Computed values

V(N)^× in BaCeN2 [P6_3/mmc] (32-atom cell) was studied in HSE (remark: doubtful: the moment doesn't fit the electron count, so bands are partly filled on this k-mesh), where its theoretical largest gap near EF equals 0.634 eV, its theoretical energy gap between occupied and unoccupied states equals 0.000 eV, its total spin magnetic moment of the cell equals 0.500 μ_B and its maximum local spin moment equals 0.061 μ_B.
Within HSE, Cd(Tl) (site 1 of 2) in RbLaTl2I6 [R3] (1 in 6) is found to have a theoretical largest gap near EF of 1.616 eV, a theoretical energy gap between occupied and unoccupied states of 0.782 eV, a total spin magnetic moment of the cell of 1 μ_B and a maximum local spin moment of 0.486 μ_B.
Within GGA-PBEsol, LaTaN2O [Pmc2_1] is found to have a theoretical largest gap near EF of 1.089 eV and a theoretical energy gap between occupied and unoccupied states of 1.089 eV. As measured, LaTaN2O (perovskite) has an optical gap of 2.0 eV (powder, 298 K, diffuse reflectance onset).
Within DFT-LDA, V(O)^× (2-fold site) in Al2O3 [Cm] (30-atom cell) is found to have a theoretical largest gap near EF of 3.567 eV and a theoretical energy gap between occupied and unoccupied states of 3.567 eV. Experiment gives undoped Al2O3 (α, R-3c) a band gap of 8.8 eV (direct).
Within RS-DDH, Sn substituting for Zn (site 2 of 2) in MgZn3O4 [Cmmm] (1 in 12) is found to have a theoretical largest gap near EF of 1.942 eV and a theoretical energy gap between occupied and unoccupied states of 1.942 eV. As measured, MgZn3O4 (alloy, P63mc) has a band gap of 3.83 eV (film, optical absorption).
H(i)^× in NaLa2FeO6 [R-3] (30-atom cell) was studied in r2SCANh, where its theoretical largest gap near EF equals 0.809 eV, its theoretical energy gap between occupied and unoccupied states equals 0.478 eV, its total spin magnetic moment of the cell equals 8 μ_B and its maximum local spin moment equals 2.646 μ_B.
Au(In) in thortveitite-type In2Ge2O7 [C2/m] (1 in 6) was studied in r²SCAN (remark: doubtful), where its theoretical largest gap near EF equals 0.987 eV. Experimentally, undoped In2Ge2O7 (C2/m) has a band gap of 4.43 eV.
V(Al)^× (site 1 of 2) in CdAl2SnO6 [R3] (40-atom cell) was studied in DD-r2SCANH (remark: doubtful), where its theoretical largest gap near EF equals 2.533 eV and its theoretical energy gap between occupied and unoccupied states equals 2.533 eV.
Within HSE, In substituting for Cd (site 3 of 4) in Cd4Zn4Se7Te [P3m1] (1 in 12) is found to have a theoretical largest gap near EF of 1.039 eV and a theoretical energy gap between occupied and unoccupied states of 0.000 eV.
F(O) in Na2TlPO4 [I-42m] (1 in 16) was studied in HSE, where its theoretical largest gap near EF equals 4.038 eV and its theoretical energy gap between occupied and unoccupied states equals 0.000 eV.
LaInOSe2 [Aem2] was studied in DD-r2SCANH, where its theoretical largest gap near EF equals 2.060 eV and its theoretical energy gap between occupied and unoccupied states equals 2.060 eV.
V(F)^× in Sr3SeF3 [R-3] (28-atom cell) was studied in HSE, where its theoretical largest gap near EF equals 1.877 eV, its theoretical energy gap between occupied and unoccupied states equals 0.996 eV, its total spin magnetic moment of the cell equals 1 μ_B and its maximum local spin moment equals 0.021 μ_B.
Within PBEsol+D3, V(Se)^× (site 2 of 3) in HgZn5S3Se3 [Pmm2] (24-atom cell) is found to have a theoretical largest gap near EF of 0.943 eV and a theoretical energy gap between occupied and unoccupied states of 0.943 eV.
V(In)^× (site 2 of 2) in Sc3In3Ga2N8 [P2/m] (32-atom cell) was studied in r²SCAN (remark: doubtful: the moment doesn't fit the electron count, so bands are partly filled on this k-mesh), where its theoretical largest gap near EF equals 1.099 eV and its theoretical energy gap between occupied and unoccupied states equals 0.000 eV.
Ag substituting for Cu in stannite Cu2ZnSiTe4 [I-42m] (1 in 8) was studied in DD-RSH-CAM, where its theoretical largest gap near EF equals 1.182 eV and its theoretical energy gap between occupied and unoccupied states equals 1.182 eV. In experiments on undoped Cu2ZnSiTe4 (tetragonal, I-42m), the band gap is 1.47 eV.
MgCd3Hg3S7 [Cm] was studied in GGA-PBEsol, where its theoretical largest gap near EF equals 0.434 eV and its theoretical energy gap between occupied and unoccupied states equals 0.434 eV.